DFT results

Calculations on FeSiAs in F-43m with DFT-PBEsol yield a volumetric mass density of 6.319 g/cc, an average nearest-neighbor distance of 2.384 Å, a lattice parameter a of 5.507 Å and an average of the 8 shortest interatomic distances from the Fe site of 2.384 Å.

With rev-vdW-DF2, we obtain for MoSn2S3Se3 in P3m1 a volumetric mass density of 5.449 g/cc, an average nearest-neighbor distance of 2.596 Å, a lattice parameter a of 3.619 Å, a cell parameter along the c axis of 17.91 Å and an average of the 6 shortest interatomic distances from the Mo site of 2.599 Å.

With rVV10, we obtain for CuGeSe2 in P4mm a volumetric mass density of 5.252 g/cc, an average nearest-neighbor distance of 2.532 Å, a lattice parameter a of 4.821 Å, a cell parameter along the c axis of 4.001 Å and an average of the 4 shortest interatomic distances from the Cu site of 2.448 Å.

In experiments on Mo (cubic, Im-3m), the density is 10.2 g/cm³. Calculations on face-centered cubic molybdenum with DFT-PBEsol yield a volumetric mass density of 10.25 g/cc, an average nearest-neighbor distance of 2.802 Å, a lattice parameter a of 3.962 Å and a min. NN distance for Mo of 2.802 Å.

With DFT-PBE, we obtain for CuAu-ordered InGaSb2 a volumetric mass density of 5.342 g/cc, an average nearest-neighbor distance of 2.755 Å, a lattice parameter a of 4.546 Å, a cell parameter along the c axis of 6.437 Å and an average of the 4 shortest interatomic distances from the Sb site of 2.787 Å.

With DFT-r2SCAN, we obtain for Cd2SeTe in P-4m2 a volumetric mass density of 5.598 g/cc, an average nearest-neighbor distance of 2.719 Å, a lattice parameter a of 4.498 Å, a cell parameter along the c axis of 6.323 Å and a min. NN distance for Cd of 2.687 Å.

With DFT-PBEsol, we obtain for Al5P2As2Sb in I-4m2 a volumetric mass density of 3.385 g/cc, an average nearest-neighbor distance of 2.444 Å, a lattice parameter a of 4.027 Å, a cell parameter along the c axis of 28.34 Å and an average of the 4 shortest interatomic distances from the Al site of 2.464 Å.

When CaSO4 (anhydrite, Cmcm) is measured, the density is 2.9 g/cm³. Calculations on calcium sulphate in Pmn21 with DFT-PBE yield a volumetric mass density of 2.739 g/cc, an average nearest-neighbor distance of 1.628 Å, a lattice parameter a of 6.823 Å and an average of the 6 shortest interatomic distances from the Ca site of 2.416 Å.

Experiment gives Zr2Si (I4/mcm) a density of 5.96 g/cm³ (C16, calculated from X-ray cell) and a = 6.604, c = 5.314 Å (powder, Debye-Scherrer X-ray diffraction). Calculations on dizirconium silicide in I4/mcm with DFT-PBEsol yield a volumetric mass density of 6.173 g/cc, an average nearest-neighbor distance of 2.745 Å, a lattice parameter a of 6.559 Å, a cell parameter along the c axis of 5.266 Å and an average of the 15 shortest interatomic distances from the Zr site of 3.186 Å.

When LuAlO3 (P63/mmc) is measured, a = 3.614, c = 10.5 Å. When LuAlO3 (perovskite, Pnma) is measured, the density is 8.3 g/cm³ (single crystal, Ce-activated). With DFT-r2SCAN, we obtain for LuAP in P63/mmc a volumetric mass density of 7.319 g/cc, an average nearest-neighbor distance of 1.925 Å, a lattice parameter a of 3.376 Å and an average of the 6 shortest interatomic distances from the Lu site of 2.215 Å.

Calculations on HfCoSi in F-43m (-1.5% (110) biaxial strain) with DFT-PBEsol yield a volumetric mass density of 9.560 g/cc, an average nearest-neighbor distance of 2.439 Å, a minimum first-shell distance around Co of 2.430 Å, a longest Co–neighbour distance in the first coordination sphere of 2.501 Å and an ε⊥ (normal to the (110) plane) of 1.682 %.

Calculations on lithium calcium silicate in P-3m1 with PBE+D3(BJ) yield a volumetric mass density of 2.823 g/cc, an average nearest-neighbor distance of 1.929 Å, a lattice parameter a of 2.952 Å, a cell parameter along the c axis of 11.38 Å and an average of the 6 shortest interatomic distances from the Si site of 1.906 Å.

Experimentally, unstrained Mg2SiO4 (γ, Fd-3m) has a density of 3.549 g/cm³ (298 K). With DFT-PBEsol, we obtain for spinel magnesium orthosilicate (uniaxial strain ε = -1% along [001]) a volumetric mass density of 3.564 g/cc, an average nearest-neighbor distance of 1.778 Å, a minimum first-shell distance around O of 1.671 Å, a longest O–neighbour distance in the first coordination sphere of 1.671 Å and an avg. transverse strain εT of 0.264 %.

Calculations on MgZnSc4O8 in F-43m (uniaxial strain ε = -2.4% along [001]) with DFT-r2SCAN yield a volumetric mass density of 3.965 g/cc, an average nearest-neighbor distance of 2.041 Å, a minimum first-shell distance around Sc of 2.095 Å, a longest Sc–neighbour distance in the first coordination sphere of 2.124 Å and an avg. transverse strain εT of 0.813 %.

With DFT-PBEsol, we obtain for Hg6TeS2Se3 in C2 a volumetric mass density of 7.888 g/cc, an average nearest-neighbor distance of 2.601 Å, a lattice parameter a of 13.68 Å, a b-axis length of 6.123 Å, a cell parameter along the c axis of 8.644 Å and a conventional-cell β of 108.4 degrees.

Calculations on Sn4S5Se3 in Pm (Pm order with 46% unlike pairs) with r²SCAN+D3(BJ) yield a volumetric mass density of 4.959 g/cc, an average nearest-neighbor distance of 2.604 Å, a lattice parameter a of 6.438 Å, a b-axis length of 3.724 Å, a cell parameter along the c axis of 12.18 Å and a conventional-cell β of 90.34 degrees.